Calculated properties

Task: estimate the PBE result for Li2PtIn2 (Pn-3m, cubic).
Answer: average volume per atom 22.8 Å^3/atom

Experimentally, RuP4 (P-1) has a volume of 15.44 Å³/atom (diffraction).
Task: estimate the r2SCAN result for RuP4 (C2/c, monoclinic).
Answer: average volume per atom 15.6 Å^3/atom

Q: What does r2SCAN give for Ti2ReMn3 (P63/mmc, hexagonal)?
A: The average volume per atom is 14.2 Å^3/atom.

Q: What does optB86b-vdW give for Te8IBr (P1, triclinic)?
A: The average volume per atom is 34.2 Å^3/atom.

When Nb3As (P42/n) is measured, the volume is 17.22 Å³/atom (diffraction).
Q: What does r2SCAN give for Nb3As (Pm-3n, cubic) (non-spin-polarized)?
A: The average volume per atom is 16.8 Å^3/atom.

Task: estimate the r2SCAN result for Na2PtH6 (Fm-3m, cubic).
Answer: average volume per atom 10.7 Å^3/atom

Q: What does r2SCAN give for LuFe2 (P63/mmc, hexagonal)?
A: The average volume per atom is 15.8 Å^3/atom.

Task: estimate the r2SCAN+D4 result for PSF3 (R3m, rhombohedral).
Answer: average volume per atom 21.9 Å^3/atom